crystal & space group & case & experiment & theory & remark & result \\
\hline
NiAuIn$_{2}$ & Fm$\bar{3}$m, no. 225 & - & - & DFT (r2SCAN) & - & shear modulus 10 GPa; Young's modulus 30 GPa \\
YTa7O19 & P-6c2 & interstitial Mg & - & the study of a defect (r2SCAN, against HSE06's band edges) & - & defect's formation energy in mid-gap, under the growth that favours it -1.66 eV; interstitial's formation energy in mid-gap, from its element -3.89 eV \\
monocalcium aluminate (CaAl$_{2}$O$_{4}$) & P2$_{1}$, no. 4 & - & - & hybrid DFT (HSE06) & - & theoretical band gap 6.02 eV \\
kesterite silver zinc tin sulfide & - & - & - & the study of doping limits (r2SCAN, against HSE06's band edges) & - & p-type doping limit above the valence-band top 0.14 eV; n-type doping limit below the conduction-band bottom 0.14 eV; higher doping limit 0.14 eV \\
1T-palladium ditelluride & - & - & density = 8.3 g/cm³ (Cd(OH)2 (C6) type, single crystal, X-ray density) & r2SCAN+rVV10 & - & density 8.16 g/cm³; energy above competing phases -53 meV/atom; cohesive energy 3.47 eV/atom; states at Fermi level 0.47 per eV per atom \\
ThNiAl & P$\bar{6}$2m, no. 189 & - & - & DFT (r2SCAN) & - & density 9.11 g/cm³; energy above competing phases -56 meV/atom; cohesive energy 5.32 eV/atom; states at Fermi level 0.37 per eV per atom \\
ZrTa2B4 & Immm & - & - & DFT (r2SCAN) & - & density 10.91 g/cm³; energy above competing phases 28 meV/atom; cohesive energy 7.52 eV/atom; states at Fermi level 0.14 per eV per atom \\
Ba$_{3}$Mg$_{8}$V(PO$_{4}$)$_{8}$ & P$\bar{3}$, no. 147 & - & - & r2SCAN0 & - & volume 13.8 Å³/atom \\
delafossite copper scandium oxide & R$\bar{3}$m, no. 166 & - & volume = 12.75 Å³/atom (diffraction) & DFT (r2SCAN) & - & volume 12.7 Å³/atom \\
Ti3SnB & Pm-3m & - & - & DFT (r2SCAN) & - & density 5.69 g/cm³; cohesive energy 5.23 eV/atom; states at Fermi level 0.637 per eV per atom \\
Ta2N & P-31m & (0001) surface, slab: large & - & the study of adsorption in BEEF-vdW (on RPBE's structures) & - & spread of the adsorption energy of O over BEEF-vdW's ensemble 0.28 eV \\
Y$_{3}$AsTe$_{2}$ & C2/m, no. 12 & - & - & r2SCAN+rVV10 & - & bulk modulus 71 GPa \\
Bi$_{4}$Ta$_{2}$O$_{11}$ & P$\bar{1}$, no. 2 & (101) slab & - & the study of adsorption in HSE06 (starting from r2SCAN's structures) & - & adsorption energy of CO by HSE06 -0.08 eV \\
Ta$_{6}$W$_{5}$Rh & Immm, no. 71 & - & - & r2SCAN+rVV10 & - & surface energy of the lowest termination of the easiest face 2.80 J/m²; work function of the lowest termination of the easiest face 4.54 eV \\
Rh4SnSb & Cmcm & (132) surface & - & DFT (r2SCAN) & on (132), next to Rh & barrier to splitting adsorbed H2O in r2SCAN 0.86 eV; barrier to splitting gaseous H2O in r2SCAN 0.33 eV; energy of H2O's fragments side by side in r2SCAN -0.20 eV; transition-state energy for splitting H2O in r2SCAN 0.329 eV \\
Bi2NiO6 & P42/mnm & - & - & hybrid DFT (HSE06) & - & theoretical least direct gap 0.78 eV; density 8.49 g/cm³; energy above competing phases 72 meV/atom \\
anhydrite (CaSO4) & Cmcm & - & - & hybrid DFT (HSE06) & - & theoretical band gap 8.12 eV \\
Ti$_{3}$CBi & Cmcm, no. 63 & - & - & r2SCAN+rVV10 & - & bulk modulus 126 GPa \\
Cu2Al2Te3Se & C2 & - & - & DFT (r2SCAN) & - & formation energy -0.49 eV/atom \\
Sr4SnO6 & R-3c & - & - & DFT (r2SCAN) & - & electronic permittivity by r2SCAN 3.63 \\
potassium strontium vanadate (KSrVO$_{4}$) & Pnma, no. 62 & - & - & DFT (r2SCAN) & - & density 3.72 g/cm³; energy above competing phases -41 meV/atom; cohesive energy 5.55 eV/atom \\
YZr3N4 & Cmmm & - & - & DFT (r2SCAN) & - & density 6.91 g/cm³; energy above competing phases 22 meV/atom; cohesive energy 6.98 eV/atom; states at Fermi level 0.29 per eV per atom \\
BiAuO$_{2}$ & C2/c, no. 15 & (010) slab & - & DFT (r2SCAN) & - & adsorption energy of H2O -0.55 eV \\
Ba$_{4}$Cu$_{2}$Sc$_{2}$O$_{9}$ & Pmmm, no. 47 & (010) slab & - & DFT (r2SCAN) & - & surface energy 0.94 J/m2 \\